DFT results

## Hg$_{2}$SSe [P3m1], (0001) plane strained biaxially by +2%
DFT-PBE results
energy difference ΔE with respect to the unstrained lattice: 5.584 meV per atom
mean in-plane stress σ$_{∥}$ (positive = tensile): 1.476 GPa

## BaPbSn$_{2}$O$_{6}$ (barium lead tin oxide) [P4/mmm]
DFT-PBEsol results
m$_{e}$*: 0.23 m_e

## Mg$_{3}$Hg$_{2}$S$_{2}$Se$_{3}$ [R3m]
PET-OMat-S (machine-learned potential) results
B$_{0}$: 46 GPa

## Sn$_{3}$GeO$_{8}$ [Cmmm]
DFT-PBE results
cell volume per atom: 11.8 Å3/atom

## In$_{2}$SnGeO$_{6}$ [R3]
SevenNet-l3i5 (machine-learned potential) results
cell volume per atom: 13.3 Å3/atom

## Al$_{3}$NPAs [P3m1], (0001) in-plane biaxial strain of +2%, no out-of-plane cell relaxation
DFT-PBEsol results
lowest ω$_{opt}$(Γ) (< 0 if imaginary): 78.79 cm⁻¹

## SbP, two-dimensional (2D) nanosheet, ε$_{biax}$ = +1.5% in plane
DFT-PBE results
average distance from each atom to its closest neighbor: 2.479 angstrom
geometric thickness (center to center of the outermost atoms): 2.422 angstrom
shortest Sb nearest-neighbour distance: 2.587 angstrom
maximum distance from Sb to its first-shell neighbors: 2.830 angstrom

## fluorite-type LuH$_{2}$ [Fm-3m], (110) plane strained biaxially by -0.75%
DFT-r2SCAN results
cell volume per atom: 10.3 Å3/atom
lab value: unstrained LuH2 (Fm-3m): volume 10.62 Å³/atom (diffraction)

## SnGeTe$_{2}$ [P4/mmm]
DFT-HSE06 results
calculated bandgap: 0.00 eV

## SnCSi [Cm]
DFT (LDA) results
cell volume per atom: 16.1 Å3/atom

## intermetallic NiCuSn$_{2}$ [P-3m1], cell parameters taken from AuCuSn$_{2}$
DFT-PBEsol results
density of states within about 0.2 eV of the Fermi energy: 0.527 states/eV per atom
mean Fermi speed: 7.057 10⁵ m/s

## BaSb$_{2}$O$_{6}$ [P-31m]
DFT-HSE06 results
calculated bandgap: 4.66 eV

## KV4Mn3O12 [P1]
PBE+U results
net spin moment: 0.90 Bohr magnetons per atom

## B1 CaS
revPBE results
cell volume per atom: 23.9 Å3/atom
lab value: volume 23.03 Å³/atom (diffraction)

## MoTiSe$_{2}$Te$_{2}$ [Pm], pressure: 1 GPa
r2SCAN+rVV10 results
calculated bandgap: 0.00 eV

## Al₂GaInO₆ [R32, no. 155], R32 configuration, 100% heteroatomic pairs
SevenNet-0 (machine-learned potential) results
aggregate shear-wave velocity V$_{S}$: 3.704 km/s
Debye temperature from elastic constants: 570.4 K